Calculated properties

[PET-OMAD-S (machine-learned potential)] GePb3C3Sn(11-20) (P3m1), film thickness 5.9 Å: surface energy = 0.24 J/m²
[GGA-PBEsol] Y2AlN3 (R3), neutral Al vacancy (site 2 of 2), 24-atom cell, from the pure elements: E_form = 7.61 eV
[GGA-PBEsol] rutile GeO2(001) (P42/mnm), film thickness 5.8 Å: ionization potential (IP) = 8.16 eV
[r2SCAN+SOC] Al3BP4 (P-43m): atomic volume = 18.1 Å3/atom
[MACE-MPA-0 (machine-learned potential)] Ge2AlSi13 (P1), dopant pair: middle: pair binding energy (negative = bound) = 0.025 eV
[GGA-PBEsol] 4H-Cu: density of electronic states g(E) within roughly 0.4 eV on either side of the Fermi level = 0.296 states/eV per atom
[HSE] GaSe, neutral Ga_{Se} defect in a sheet, supercell of 32 atoms (remark: doubtful): electron affinity (EA) = 4.21 eV
[r²SCAN] L10 CoPt (P4/mmm), (110) surface, 5.7 Å film: density of electronic states g(E) within roughly 0.2 eV on either side of the Fermi level = 0.949 states/eV per atom, spin polarization around the Fermi energy = -71.66 %, largest atomic spin magnetic moment = 2.285 μ_B
[rev-vdW-DF2] SnGeSeTe (P21/m): mh* (harmonic average over directions) = 0.346 mₑ
[GGA-PBEsol] NbTaSe8(100) (P422), film thickness 17.7 Å: density of electronic states g(E) within roughly 0.2 eV on either side of the Fermi level = 0.282 states/eV per atom
[DFT-LDA] NiPtSi2 (Pmc21): formation energy from the elements = -0.68 eV/atom
[GGA-PBEsol] Al5P4As (I-4), neutral Al_{As} defect, 40-atom simulation cell, with respect to the elemental phases: E_form = 4.03 eV
[GGA-PBE] tetragonal WO3 (P4/nmm): compression modulus = 156 GPa; vs measured: WO3 (P21/c): bulk modulus 27 GPa
[SCAN] BiSbSe2Te (R3m): me* = 0.13 mₑ
[HSE06@PBE] AlGaLa2O6(100) (I4/m), film thickness 10.8 Å: ionization potential (IP) = 7.35 eV
[GGA-PBE] HgZnSeTe (R3m): formation energy from the elements = -0.34 eV/atom
[r²SCAN] AgCuSn (I4/mmm), (001) surface, 19.2 Å film: electron work function = 4.43 eV
[GGA-PBEsol] InScN2, (110)-cut slab, parent-cubic {100} orientation, thickness of about 9 Å, with replacement of the outermost scandium by aluminum: average nearest-neighbor distance ⟨dNN⟩ = 2.158 Å, z_max − z_min of the atomic positions = 6.940 Å, nearest-neighbor distance between a substituted site and the rest of the film = 1.936 Å
[GGA-PBEsol] 3R-InAgO2(11-20), film thickness 4.9 Å: ionization potential (IP) = 5.15 eV
[GGA-PBE] PtSeTe (P3m1), nanosheet, number of layers: 4 (remark: doubtful): electron work function = 5.14 eV
[GGA-PBE] NbN (Amm2), Ta_{Nb} defect, doped with 25% tantalum and biaxially strained by -1.2% in the (10-10) plane: cell length a = 2.846 Å, unit cell dimension b = 2.924 Å, c-axis lattice parameter = 5.161 Å, doped-site bond distance d_avg, averaged over the 6 nearest neighbours = 2.214 Å, atomic volume change ΔΩ/Ω0 = -0.044 %
[GGA-PBEsol] Sn5Ba (P6/mmm): cell length a = 5.345 Å, c-axis lattice parameter = 7.062 Å; vs measured: a = 5.37, c = 7.097 Å (hexagonal, single crystal, 300 K, single-crystal X-ray diffraction)
[GGA-PBE] SiGe(100) (Pmma), film thickness: 4.0 Å, termination: H: surface energy referenced to the bulk and molecular H2 = 0.221 J/m²
[GGA-PBE] PtCrSb2 (P-3m1), (10-10) surface, 10.7 Å film: net magnetic moment μ = 0.82 μB per atom
[MACE-MPA-0 (machine-learned potential)] In2SiGeO7 (Cm): atomic volume = 12.9 Å3/atom
[vdW-DF-cx] Al2BaB2O7 (R32), neutral V_{Ba} defect, supercell of 48 atoms: theoretical widest gap in the density of states around EF = 4.888 eV, theoretical highest occupied to lowest unoccupied eigenvalue gap = 0.000 eV; vs measured: undoped Al2BaB2O7 (R32): optical gap 6.19 eV
[GGA-PBE] 3C-SiC (F-43m), P_{C} defect, substituted fraction x = 1/27 (remark: doubtful: it includes the strain energy of another functional's geometry): energy of substitution = 2.13 eV
[GGA-PBEsol] HfO2 (P21212): cell length a = 5.096 Å, unit cell dimension b = 5.127 Å, c-axis lattice parameter = 4.875 Å
[GGA-PBE] fluorite CeO2(111), film thickness 6.3 Å: surface energy = 0.67 J/m²; vs measured: CeO2 (Fm-3m): mean surface energy 1.16 J/m² (surface enthalpy, anhydrous surface, averaged over facets, calorimetry on nanoparticles)
[GGA-PBEsol] PbGe (F-43m), Al_{Pb} defect, with 12.5% aluminum: density of electronic states g(E) within roughly 0.4 eV on either side of the Fermi level = 0.208 states/eV per atom
[GGA-PBEsol] L21 Co2MnSi, Ge_{Si} defect, substituted fraction x = 1/8: density of electronic states g(E) within roughly 0.4 eV on either side of the Fermi level = 0.389 states/eV per atom, cell spin magnetic moment = 40 μ_B, largest atomic spin magnetic moment = 2.960 μ_B
[GGA-PBE] 4H-ZnS (P63mc), Ga_{Zn} defect (site 1 of 2), with 25% gallium: cell length a = 3.898 Å, c-axis lattice parameter = 12.99 Å, doped-site bond distance d_avg, averaged over the 4 nearest neighbours = 2.491 Å, atomic volume change ΔΩ/Ω0 = 5.984 %